Calculated properties

At the DFT (PBEsol) level, Nb15In in Pm-3m shows a mean atomic volume of 17.7 Å3/atom. At the PET-OMAD-S (machine-learned potential) level, PbHgSeTe in P3m1 shows a mean atomic volume of 35.9 Å3/atom. At the r2SCAN meta-GGA level, Sn2Cd3S2Se3 in R3m shows a mean atomic volume of 23.6 Å3/atom. According to SevenNet-0 (machine-learned potential), BaRh3Sn2 in P6/mmm (-2% biaxial strain in the (11-20) plane) has a mean atomic volume of 21.2 Å3/atom. At the DFT (PBEsol) level, IrPt in I41/amd shows a mean atomic volume of 14.5 Å3/atom. According to DFT (PBEsol), BaCo2Ga2 in I4/mmm has a mean atomic volume of 19.1 Å3/atom. As measured, Ag6GeSO8 (I41/amd) has a volume of 14.42 Å³/atom (diffraction). According to SevenNet-l3i5 (machine-learned potential), Ag6GeSO8 in I41/amd has a mean atomic volume of 14.6 Å3/atom. In experiments on unstrained TiCo3 (Pm-3m), the volume is 11.80 Å³/atom (diffraction). At the r2SCAN meta-GGA level, L12 TiCo3 (+0.8% uniaxial strain along [111]) (remark: doubtful) shows a mean atomic volume of 11.6 Å3/atom.